Calculated properties

We ran r²SCAN on a neutral tellurium vacancy (V_Te) in a sheet of In1 Si1 Te3 (30-site supercell) (remark: doubtful) and found that its ionization energy is 5.4 eV.
When a 2D sheet of Se2 Te1 in C2 (N = 3 layers) is calculated with HSE06+D3, the ionization energy is 5.6 eV.
We ran HISS on Ag1 Ba1 Te3 V1(100) in P21/m (slab thickness = 7.8 Å) and found that its ionization energy is 5.1 eV.
When the (11-20) surface of In4PAsSb2 in P3m1 (11.0 Å film) is calculated with r²SCAN, the ionization energy is 5.0 eV.
We ran MS0 on a sheet of InSbO3 in R-3 (2 layers) and found that its ionization energy is 5.7 eV.
When Bi1 K1 O2(100) in C2/c (slab thickness = 9.6 Å) is calculated with GGA-PBEsol, the ionization energy is 5.3 eV.
When a tellurium-on-selenium substitution (Te_Se) (site 1 of 2) in a sheet of I2 Se2 Zr1 (1 of 12 replaced) is calculated with SCAN+rVV10 (remark: doubtful), the ionization energy is 6.0 eV.
When a 2D sheet of ordered InTe0.5Se0.5 in P-3m1 (N = 2 layers) is calculated with r2SCAN+D3(BJ), the ionization energy is 5.7 eV.
We ran HSE03 on B2 Ba2 Cd1 O6(100) in C2/m (slab thickness = 4.2 Å) and found that its ionization energy is 4.6 eV.
We ran HSE on the (100) surface of Ba2CoB2O6 in C2/m (12.5 Å film) (remark: not the ground state) and found that its ionization energy is 4.6 eV.
We ran rVV10 on a 2D sheet of scandium sesquiselenide in R-3m (N = 3 layers) and found that its ionization energy is 6.3 eV.
Measurements on Cu2SnS3 (Cc) find an ionisation energy of 5.18 eV (powder, photoemission yield spectroscopy). When dicopper tin trisulfide(010) in Imm2 (slab thickness = 5.7 Å) is calculated with HSE, the ionization energy is 5.8 eV.
We ran GGA-PBEsol on the (010) surface of Ga2O3 in Pbcn (10.0 Å film) and found that its ionization energy is 6.7 eV.
We ran GGA-PBEsol on Ba1 Li1 P1(11-20) in P63/mmc (slab thickness = 4.5 Å) and found that its ionization energy is 2.0 eV.
We ran r²SCAN on silver nickel oxide(100) in C2/m (slab thickness = 10.4 Å) and found that its ionization energy is 5.4 eV.
We ran TASK on the (0001) surface of AmCl3 in P63/m (8.2 Å film) and found that its ionization energy is 6.4 eV.